1. Hf2Zr2C3 [No. 160]: PBEsol cell parameter a 3.288 Å, unit-cell parameter c 31.97 Å
2. cristobalite-like BAsO4: PBE cell parameter a 4.588 Å, unit-cell parameter c 6.873 Å [lab value: a = 4.466, c = 6.814 Å (diffraction)]
3. ordered Sc0.5Al0.5N [No. 166], zirconium-for-scandium substitution, +2% biaxial strain in the (0001) plane (cubic {111}), 1 in 8 substituted: LDA cell parameter a 3.062 Å, unit-cell parameter c 29.21 Å, average of the 6 shortest interatomic distances from the doping site 2.195 Å, relative change in volume per atom 0.433 %
4. NbWSSe3 [P3m1], Bi substituting for Se (site 2 of 3), 16.7% Bi: r2SCAN+D3(BJ) cell parameter a 3.338 Å, unit-cell parameter c 13.04 Å, average of the 3 shortest interatomic distances from the doping site 2.992 Å, relative change in volume per atom 1.869 %
5. SnO [No. 31]: PBE+D3(BJ) cell parameter a 3.347 Å, cell parameter along the b axis 5.716 Å, unit-cell parameter c 3.882 Å
6. CuTlSe2 [I-42d]: r2SCAN cell parameter a 5.891 Å, unit-cell parameter c 11.85 Å, calculated density 6.878 g cm⁻³, average nearest-neighbor distance ⟨dNN⟩ 2.488 Å, shortest interatomic distance 2.410 Å [lab value: a = 5.844, c = 11.65 Å (chalcopyrite, L.T., 298 K), density = 7.11 g/cm³ (chalcopyrite, low-temperature form)]
7. TaSi3C2Ge2 [No. 6], boron-for-carbon substitution (4-fold site), 25% B substitution: PBE cell parameter a 5.512 Å, cell parameter along the b axis 3.155 Å, unit-cell parameter c 7.211 Å, average of the 4 shortest interatomic distances from the doping site 1.950 Å, relative change in volume per atom 7.102 %
8. TiTaCN [No. 160], phosphorus-for-nitrogen substitution, 25% P substitution: r2SCAN cell parameter a 3.154 Å, unit-cell parameter c 15.56 Å, average of the 6 shortest interatomic distances from the doping site 2.393 Å, relative change in volume per atom 6.948 %
9. monoclinic RbTaO3, nitrogen-for-oxygen substitution (site 2 of 4), 4.17% N substitution: PBEsol cell parameter a 9.631 Å, cell parameter along the b axis 8.525 Å, unit-cell parameter c 8.133 Å, average of the 2 shortest interatomic distances from the doping site 2.023 Å, relative change in volume per atom 0.513 %
10. GeSi5 [P-1], C substituting for Ge, 1 in 4: PBEsol cell parameter a 3.805 Å, cell parameter along the b axis 6.594 Å, unit-cell parameter c 10.03 Å, average of the 4 shortest interatomic distances from the doping site 2.028 Å, relative change in volume per atom -5.530 %
11. NaBi, thin film exposing the (110) face, ≈12-Å-thick layer, film plane {100} in the underlying cubic frame: PBEsol cell parameter a 4.793 Å, cell parameter along the b axis 4.840 Å, average nearest-neighbor distance ⟨dNN⟩ 3.331 Å, thickness d from the bottommost to the topmost atom 10.23 Å
12. Ag2PbO2 [No. 15], nitrogen-for-oxygen substitution, 12.5% N substitution: PBE cell parameter a 8.810 Å, cell parameter along the b axis 9.187 Å, unit-cell parameter c 6.220 Å, average of the 4 shortest interatomic distances from the doping site 2.203 Å, relative change in volume per atom 0.300 %